We ran DFT (PBEsol) on WMoN2(11-20) (P-6m2) (5.7-Å-thick slab) and found that its E_surf is 2.15 J/m².

We ran DFT (PBE) on the neutral gallium vacancy (V(Ga)) in Ga2S2Te (I4_1md) (30-site supercell) and found that its mean outward relaxation of the nearest neighbours around the defect is -0.278 angstrom and its maximum displacement of a host atom from its unrelaxed position is 1.143 angstrom.

When PtIrGeSi (Pm) is calculated with DFT (PBEsol), the DOS near EF (about ±0.4 eV) is 0.194 states/eV per atom.

We ran HSE06@PBE on the (110) surface of zinc-blende InP (F-43m) (16.6 Å film) and found that its CBM depth below vacuum is 3.89 eV. When the (110) surface of InP (F-43m) is measured, the electron affinity is 4.4 eV ((110) face, derived from the photoelectric threshold).

When Ti2HfCN2 (P-3m1) is calculated with DFT-LDA, the lowest optical phonon frequency at Γ (imaginary shown as negative) is 139.6 1/cm.

When GST124(10-11) (R-3m) (7.3-Å-thick slab) is calculated with DFT (PBEsol), the mean nearest-neighbor separation is 2.822 angstrom, the z_max − z_min of the slab's atomic positions is 7.394 angstrom and the separation of the closest pair of atoms is 2.715 angstrom.

When a sheet of WMoO6 (Pmn21) (2 layers) is calculated with rev-vdW-DF2, the mean nearest-neighbor separation is 1.787 angstrom, the out-of-plane distance between the outermost atoms is 13.53 angstrom and the average layer-to-layer distance is 7.205 angstrom.

We ran PBEsol+D3 on a freestanding sheet of CdMgCl4 (C2/m) (2-layer) and found that its CBM depth below vacuum is 3.70 eV.

We ran DFT (r2SCAN) on an oxygen-on-nitrogen substitution (O(N)) (site 2 of 2) in delta3-molybdenum mononitride (x_O = 4.17%) (remark: doubtful: the cell isn't fully relaxed) and found that its DOS near EF (about ±0.4 eV) is 0.347 states/eV per atom.

When Ta5As4 (I4/m) is calculated with DFT-LDA (remark: doubtful: it includes the strain energy of another functional's geometry), the formation energy per atom is -0.56 eV/atom.

We ran rev-vdW-DF2 on a sulfur-on-selenium substitution (S(Se)) (site 1 of 4) in BiSbSe2Te (Cm) (on 1 of 12 sublattice sites) and found that its substitution energy E_sub is -0.06 eV.

We ran DFT-LDA on a freestanding sheet of Sn2S3Se (Cm) (2-layer) and found that its E_vac − E_VBM is 6.42 eV.

We ran DFT-LDA on ZnMgO2(11-20) (R3m) (8.2-Å-thick slab) and found that its CBM depth below vacuum is 4.13 eV.

We ran AM05 on PbSnNi3S2 (R-3m) (remark: doubtful) and found that its DOS near EF (about ±0.4 eV) is 0.482 states/eV per atom.

We ran PET-MAD-S 1.6 (machine-learned potential) on the (001) surface of LaNbO4 (I41/a) (5.9 Å film) and found that its E_surf is 0.78 J/m².

When the (110) surface of MnFe (Pm-3m) (5.9 Å film) is calculated with rSCAN, the DOS near EF (about ±0.2 eV) is 1.032 states/eV per atom, the spin polarization near the Fermi level is 0.76 % and the maximum local spin moment is 3.073 Bohr magnetons.

We ran r²SCAN+SOC on the neutral zirconium vacancy (V(Zr)) in ZrHfC2 (R-3m) (pure-element reservoirs, 28-atom supercell) (remark: doubtful: it includes the strain energy of another functional's geometry) and found that its energy of formation is 9.59 eV.

When a freestanding sheet of PtHfS2Te2 (Pm) (2-layer) is calculated with DFT-LDA (remark: doubtful), the vacuum work function is 5.59 eV.

We ran DFT (PBE) on NiRuSi4 (P4/mmm) and found that its c33 is 204.6 GPa, its c44 is 70.89 GPa, its Poisson's ratio (Voigt–Reuss–Hill average) is 0.370, its polycrystalline longitudinal sound velocity is 6.391 km/s, its S-wave velocity of the polycrystalline material is 2.902 km/s and its Debye temperature from elastic constants is 401.7 K.

When Ti2MoWH2 (Cm) is calculated with PW91, the DOS near EF (about ±0.4 eV) is 0.619 states/eV per atom.

When Ga substituting for Fe in FeCoNi (I4mm) (1 in 9) is calculated with PET-OMat-S (machine-learned potential), the substitution energy E_sub is -0.55 eV.

When Sc3InAlN5 (Imm2) is calculated with DFT (PBEsol), the ρ is 5.255 g cm⁻³, the mean nearest-neighbor separation is 2.164 angstrom, the cell length a is 3.139 angstrom, the lattice parameter b is 4.475 angstrom, the cell length c is 15.60 angstrom and the mean separation ⟨d⟩ between aluminum and its 6 closest neighbors is 2.159 angstrom.

When a carbon-on-nitrogen substitution (C(N)) (site 4 of 4) in InAlN2 (Cm) (on 1 of 16 sublattice sites) is calculated with DFT (PBE), the cell length a is 12.33 angstrom, the lattice parameter b is 3.315 angstrom, the cell length c is 5.855 angstrom, the average distance from the dopant site to its 4 nearest neighbors is 2.095 angstrom and the change in average atomic volume is 0.778 %.

We ran DFT (PBEsol) on a niobium-on-zirconium substitution (Nb(Zr)) in t-zirconium oxide (on 1 of 8 sublattice sites) and found that its total spin moment per cell is 1 Bohr magnetons and its maximum local spin moment is 0.718 Bohr magnetons.